We ran r2SCAN meta-GGA on substitutional indium on the tin site (In(Sn)) in NbSnS₂ (P6₃/mmc, #194) (substitution level 1/8) and found that its lattice constant a is 3.342 Å, its lattice constant c is 17.46 Å, its mean distance from the doped site to its 2 nearest neighbours is 2.824 Å and its change in volume per atom is -0.067 %.

We ran DFT (PBEsol) on a (100) slab of Pt₂InAs (Pmn2₁, #31) (thickness t = 5.6 Å) and found that its surface energy is 1.3 J/m².

When cubic Na₃SbSe₄ (I4̄3m, #217) is calculated with r²SCAN+D4 (remark: doubtful: it includes the strain energy of another functional's geometry), the formation energy is -0.9 eV per atom.

When the (10-10) surface of K2TiF6 (P-3m1) (19.8 Å film) is calculated with r²SCAN+D3(BJ)-ATM, the electron affinity is 2.4 eV.

We ran DFT (PBE) on a (100)-oriented film of MgF₂ (about 9 Å thick, with chlorine in place of the outermost fluorine) and found that its mean distance to the nearest neighbour is 2.064 Å, its height between the outermost atoms is 10.06 Å and its distance from a replaced site to the nearest atom of the rest of the film is 2.332 Å.

We ran DFT (PBEsol) on a neutral Al vacancy in Ru2GaAl (P4/mmm) (32-atom cell) and found that its density of states within about 0.4 eV of the Fermi level is 0.880 states/eV per atom.

We ran DFT-LDA on Ga₂PAs (Cm, #8) and found that its calculated widest gap near the Fermi level is 0.841 eV and its calculated gap between filled and empty levels is 0.841 eV. Measurements on Ga2PAs (alloy, F-43m) find a band gap of 2.0 eV (300 K).

When As substituting for Te (site 1 of 4) in BiSb3Se2Te4 (Cm) (1 in 12) is calculated with PET-OMAD-S (machine-learned potential) (remark: doubtful: it includes the strain energy of another functional's geometry), the substitution energy is 0.6 eV.

When substitutional thallium on the mercury site (Tl(Hg)) (site 4 of 4) in CdHg₄Se₄Te (Imm2, #44) (substitution level 1/12) is calculated with DFT (PBE), the substitution energy is 0.2 eV.

When a (101̄0) slab of MoN (P6₃/mmc, #194) (thickness t = 12.3 Å) is calculated with BLYP (remark: doubtful: it includes the strain energy of another functional's geometry), the surface energy is 1.5 J/m².

We ran DFT (PBE) on a (112̄0) slab of In₂GaAlP₄ (P3m1, #156) (thickness t = 6.1 Å) and found that its electron affinity is 4.4 eV.

When ScIn2GaO6 (P-6m2) is calculated with DFT (PBE), the volume is 13 Å³ per atom.

We ran PBE0@PBE on the (0001) surface of alpha-quartz GeO2 (P3221) (5.8 Å film) and found that its calculated band gap is 4.6 eV. Experiment gives bulk GeO2 (hexagonal, quartz type, P3121) a band gap of 6.6 eV.

When a (010) slab of YNbO₄ (Imm2, #44) (thickness t = 9.9 Å) is calculated with HSE06@PBE, the calculated band gap is 5.2 eV. Measurements on bulk YNbO4 (C2/c) find a band gap of 4.4 eV (transmittance).

We ran PET-OMat-S (machine-learned potential) on Ca₂Si₂As₂PBr₃ (Cm, #8) and found that its volume is 28 Å³ per atom.

We ran DFT (PBEsol) on a (010) slab of V₂HfTa₂C₅ (Imm2, #44) (thickness t = 8.8 Å) (remark: doubtful: it includes the strain energy of another functional's geometry) and found that its surface energy is 1.6 J/m².